GGA-PBEsol gives NbRuN [P4/nmm, #129] a density of states within about 0.2 eV of the Fermi energy of 0.705 states/eV per atom, a Hill-averaged shear modulus G_H of 154.7 GPa, a modulus of elasticity (Hill average) of 397.6 GPa, a C11 of 508.0 GPa, a C12 of 281.8 GPa and a C13 of 191.2 GPa. GGA-PBE predicts that TaMo₂ [I4/mmm, #139] has a volume of 16.5 A^3/atom. r2SCAN meta-GGA gives HfPdSi [F-43m, #216] an E_f of -0.80 eV atom⁻¹. GGA-PBEsol predicts that VCr₃ [Fm-3m, #225] has a density of states within about 0.4 eV of the Fermi energy of 0.596 states/eV per atom, a Hill-averaged shear modulus G_H of 107.9 GPa, a modulus of elasticity (Hill average) of 284.6 GPa, a highest Γ-point phonon frequency of the simulation cell of 333.0 1/cm, a ν (Hill average) of 0.319 and a polycrystalline P-wave velocity of 7.366 km/s. DFT-LDA predicts that Ta₂MoN₃ [P-6m2, #187] has a density of states within about 0.2 eV of the Fermi energy of 0.388 states/eV per atom. GGA-PBEsol gives WVGeSi3 [P4mm] an E_f of -0.40 eV atom⁻¹. r2SCAN meta-GGA predicts that ZrHfNb₂N₄ [P-6m2, #187] has a calculated band gap E_g of 0.00 eV. GGA-PBEsol gives Ca₂PI [R-3m, #166] (-2.4% biaxial strain in the (11-20) plane, other dimensions held) (remark: doubtful) an electron effective mass of 0.40 m_0. PBEsol on HSE06 bands + SOC predicts that GeC [R-3m] has an in-plane (basal) electron mobility at 300 K of 390.5 cm2/V·s and a μ_n (⊥ stress, avg., 300 K) of 390.5 cm2/V·s. DFT-LDA gives alpha-zirconium a density of states within about 0.2 eV of the Fermi energy of 1.038 states/eV per atom, a Drude ħω_p (rms average over x, y and z) of 4.191 eV, an unscreened plasma energy in the basal plane of 4.014 eV, a Drude plasma frequency for light polarized along c of 4.522 eV, an orientationally averaged ρλ figure of merit of 12.37 10⁻¹⁶ Ω m² and a resistivity–mean free path product in the basal plane of 14.65 10⁻¹⁶ Ω m². GGA-PBEsol predicts that lithium [Fm-3m, #225] has a calculated density of 0.572 g cm⁻³, an avg. NN distance r_NN of 3.055 angstrom, a length of lattice vector a of 4.320 angstrom and a mean distance d_avg of the 12 nearest atoms from the Li site of 3.055 angstrom. Experimentally, it has a density of 0.5445 g/cm³ (ccp, 78 K) and a = 4.388 Å (γ, fcc, cold worked, below -201 C). PET-OMAD-S (machine-learned potential) gives AlB2-type HfB2 [P6/mmm] a volume of 9.8 A^3/atom. In experiments on it, the volume is 9.90 Å³/atom (diffraction).